First-principles data

[PBEsol] Sr2ZnTeO6 (C2/m): lattice parameter a = 9.679 angstrom, cell parameter along the b axis = 5.592 angstrom, cell length c = 5.665 angstrom, mass per unit volume = 6.181 g/cm3, ⟨d_NN⟩ = 2.058 angstrom, conventional-cell β = 125.6 degrees; vs experimental value: b = 5.62 Å (room-temperature powder XRD, on the paper's own axes)
[PBE+U] MnVO3 (P21/c): lattice parameter a = 7.596 angstrom, cell parameter along the b axis = 5.199 angstrom, cell length c = 5.304 angstrom, conventional-cell β = 90.30 degrees
[PBE] In2CO (P4/mmm), +1% equibiaxial strain in (001): lattice parameter a = 3.473 angstrom, cell length c = 4.615 angstrom, mass per unit volume = 7.684 g/cm3, ⟨d_NN⟩ = 2.307 angstrom, shortest bond length from C to its first coordination sphere = 2.307 angstrom, first-shell C bond distance (max.) = 2.456 angstrom
[PBE+U] Li3SbNi2O6 (C2/m): lattice parameter a = 5.225 angstrom, cell parameter along the b axis = 9.042 angstrom, cell length c = 5.194 angstrom, conventional-cell β = 109.7 degrees; vs experimental value: a = 5.183, b = 8.968, c = 5.158 Å (powder, X-ray diffraction, on the paper's own axes)
[r2SCAN] Y4Sb2Te3 (P-43m): lattice parameter a = 7.180 angstrom, mass per unit volume = 4.405 g/cm3, ⟨d_NN⟩ = 3.021 angstrom, shortest bond length from Sb to its first coordination sphere = 2.948 angstrom, first-shell Sb bond distance (max.) = 3.270 angstrom
[PBE+U] Fe4B3C3O15 (R3): lattice parameter a = 13.27 angstrom, cell length c = 6.385 angstrom
[PBEsol] TaVSe5 (I4mm), P = 2 GPa: lattice parameter a = 6.561 angstrom, cell length c = 11.23 angstrom, mass per unit volume = 4.304 g/cm3, ⟨d_NN⟩ = 2.301 angstrom, shortest bond length from Ta to its first coordination sphere = 2.330 angstrom, first-shell Ta bond distance (max.) = 2.432 angstrom
[PBEsol] Zr3S4Se2, 2D sheet: lattice parameter a = 3.664 angstrom, cell parameter along the b axis = 19.01 angstrom, ⟨d_NN⟩ = 2.565 angstrom, thickness between the outermost atoms = 3.281 angstrom
[PBE] Tm3Fe11B4 (P6/mmm): lattice parameter a = 5.008 angstrom, cell length c = 10.06 angstrom
[rVV10] WMo3Te8 (Imm2), ε_[001] = -0.75%, uniaxial: lattice parameter a = 3.605 angstrom, cell parameter along the b axis = 28.50 angstrom, cell length c = 6.187 angstrom, mass per unit volume = 7.798 g/cm3, ⟨d_NN⟩ = 2.760 angstrom, shortest bond length from W to its first coordination sphere = 2.760 angstrom
[PBE+U] CuCrPbO4 (C2/m): lattice parameter a = 11.08 angstrom, cell parameter along the b axis = 6.142 angstrom, cell length c = 7.068 angstrom, conventional-cell β = 125.1 degrees
[PBEsol] CaCdZnSb2 (P3m1): lattice parameter a = 4.522 angstrom, cell length c = 7.436 angstrom, mass per unit volume = 5.818 g/cm3, ⟨d_NN⟩ = 2.850 angstrom, shortest bond length from Ca to its first coordination sphere = 3.172 angstrom, first-shell Ca bond distance (max.) = 3.195 angstrom
[PBE+D3(BJ)] Hg2PI (R3m): lattice parameter a = 4.374 angstrom, cell length c = 23.00 angstrom, mass per unit volume = 7.308 g/cm3, ⟨d_NN⟩ = 2.614 angstrom, shortest bond length from Hg to its first coordination sphere = 2.443 angstrom, first-shell Hg bond distance (max.) = 2.530 angstrom
[PBE+U] LaMnSO6 (C2/c): lattice parameter a = 5.119 angstrom, cell parameter along the b axis = 8.495 angstrom, cell length c = 10.08 angstrom, conventional-cell β = 91.00 degrees
[PBEsol] Ga3AlAs4 (Pmm2), -1% biaxial strain in the (100) plane: lattice parameter a = 4.034 angstrom, cell parameter along the b axis = 7.944 angstrom, cell length c = 5.599 angstrom, mass per unit volume = 4.959 g/cm3, ⟨d_NN⟩ = 2.436 angstrom, shortest bond length from Ga to its first coordination sphere = 2.434 angstrom
[PBEsol] NaCO2 (P21/c), ε_[010] = -1%, uniaxial: lattice parameter a = 3.485 angstrom, cell parameter along the b axis = 5.211 angstrom, cell length c = 10.44 angstrom, mass per unit volume = 2.350 g/cm3, ⟨d_NN⟩ = 1.527 angstrom, shortest bond length from Na to its first coordination sphere = 2.315 angstrom; vs experimental value: NaCO2 (P21/c): a = 3.482, b = 5.262, c = 10.432 Å (X-ray powder diffraction, on the paper's own axes)
[PBEsol] TaNb2C3 (R32), +3% uniaxial strain along [0001]: lattice parameter a = 5.211 angstrom, cell length c = 8.836 angstrom, mass per unit volume = 9.657 g/cm3, ⟨d_NN⟩ = 2.274 angstrom, shortest bond length from Nb to its first coordination sphere = 2.273 angstrom, first-shell Nb bond distance (max.) = 2.284 angstrom
[LDA] wurtzite InAs (P63mc): lattice parameter a = 4.259 angstrom, cell length c = 7.001 angstrom, mass per unit volume = 5.731 g/cm3, ⟨d_NN⟩ = 2.612 angstrom, shortest bond length from In to its first coordination sphere = 2.612 angstrom, first-shell In bond distance (max.) = 2.619 angstrom; vs experimental value: a = 4.274 Å (wurtzite); InAs (zincblende, F-43m): density = 5.7 g/cm³ (298 K)
[PBE+D3(BJ)] Al2Te3 (P-3m1): lattice parameter a = 3.980 angstrom, cell length c = 9.692 angstrom, mass per unit volume = 5.454 g/cm3, ⟨d_NN⟩ = 2.742 angstrom, shortest bond length from Al to its first coordination sphere = 2.689 angstrom, first-shell Al bond distance (max.) = 2.952 angstrom; vs experimental value: Al2Te3 (phase not stated): density = 4.5 g/cm³ (300 K)
[LDA] MnFePtNi (Cmmm), at 1.5 GPa: lattice parameter a = 7.141 angstrom, cell parameter along the b axis = 10.04 angstrom, cell length c = 2.563 angstrom, mass per unit volume = 13.17 g/cm3, ⟨d_NN⟩ = 2.353 angstrom, shortest bond length from Mn to its first coordination sphere = 2.103 angstrom
[PBE] Er3Fe7C2 (P63/mmc): lattice parameter a = 5.110 angstrom, cell length c = 13.88 angstrom
[PBEsol] Nb8Ni2SnSi (P422), +0.75% equibiaxial strain in (110): lattice parameter a = 6.255 angstrom, cell length c = 5.088 angstrom, mass per unit volume = 8.404 g/cm3, ⟨d_NN⟩ = 2.559 angstrom, shortest bond length from Sn to its first coordination sphere = 2.544 angstrom, first-shell Sn bond distance (max.) = 2.814 angstrom
[PBE] FeCoMn2 (F-43m), +2% equibiaxial strain in (111): lattice parameter a = 5.731 angstrom, mass per unit volume = 7.933 g/cm3, ⟨d_NN⟩ = 2.426 angstrom, shortest bond length from Mn to its first coordination sphere = 2.422 angstrom, first-shell Mn bond distance (max.) = 2.501 angstrom, strain perpendicular to the (111) plane = -0.979 %
[PBE] Zn2SSe (P3m1), ε_[11-20] = -1.5%, uniaxial: lattice parameter a = 3.950 angstrom, cell length c = 6.501 angstrom, mass per unit volume = 4.619 g/cm3, ⟨d_NN⟩ = 2.386 angstrom, shortest bond length from Zn to its first coordination sphere = 2.358 angstrom, first-shell Zn bond distance (max.) = 2.487 angstrom
[r2SCAN+D3(BJ)] Cu2ZnSnO4 (P4mm): lattice parameter a = 3.828 angstrom, cell length c = 7.675 angstrom, mass per unit volume = 5.540 g/cm3, ⟨d_NN⟩ = 1.976 angstrom, shortest bond length from Cu to its first coordination sphere = 1.932 angstrom, first-shell Cu bond distance (max.) = 1.945 angstrom
[r2SCAN] LiTi3O4 (Cmmm), P = 5 GPa: lattice parameter a = 5.933 angstrom, cell parameter along the b axis = 8.179 angstrom, cell length c = 2.929 angstrom, mass per unit volume = 5.013 g/cm3, ⟨d_NN⟩ = 2.017 angstrom, shortest bond length from O to its first coordination sphere = 1.948 angstrom
[PBE] InGa2AlO6 (R3), R3 order with 100% unlike pairs: lattice parameter a = 5.132 angstrom, cell length c = 13.82 angstrom, mass per unit volume = 5.961 g/cm3, ⟨d_NN⟩ = 1.956 angstrom
[PBE] NbMoN2 (P-3m1), +0.8% biaxial strain in the (0001) plane: lattice parameter a = 2.919 angstrom, cell length c = 5.745 angstrom, mass per unit volume = 8.495 g/cm3, ⟨d_NN⟩ = 2.206 angstrom, shortest bond length from Mo to its first coordination sphere = 2.198 angstrom, first-shell Mo bond distance (max.) = 2.198 angstrom
[PBEsol] ZrTiO4 (Cm), +1.2% biaxial strain in the (010) plane: lattice parameter a = 12.84 angstrom, cell parameter along the b axis = 3.822 angstrom, cell length c = 6.865 angstrom, mass per unit volume = 4.182 g/cm3, ⟨d_NN⟩ = 1.915 angstrom, shortest bond length from Ti to its first coordination sphere = 1.785 angstrom; vs experimental value: unstrained ZrTiO4 (orthorhombic, Pbcn): density = 5.06 g/cm³
[PBE+U] Sr2CrOF6 (Cc): lattice parameter a = 11.07 angstrom, cell parameter along the b axis = 8.889 angstrom, cell length c = 6.866 angstrom, conventional-cell β = 125.0 degrees
[PBE] Au2ClBr (I41md), -3.6% equibiaxial strain in (001): lattice parameter a = 7.056 angstrom, cell length c = 9.337 angstrom, mass per unit volume = 7.277 g/cm3, ⟨d_NN⟩ = 2.356 angstrom, shortest bond length from Br to its first coordination sphere = 2.437 angstrom, first-shell Br bond distance (max.) = 2.437 angstrom
[PBE+D3(BJ)] WMo2ReSe8 (P-6m2), -1% equibiaxial strain in (0001): lattice parameter a = 3.235 angstrom, cell length c = 25.48 angstrom, mass per unit volume = 8.583 g/cm3, ⟨d_NN⟩ = 2.523 angstrom, shortest bond length from W to its first coordination sphere = 2.527 angstrom, first-shell W bond distance (max.) = 2.527 angstrom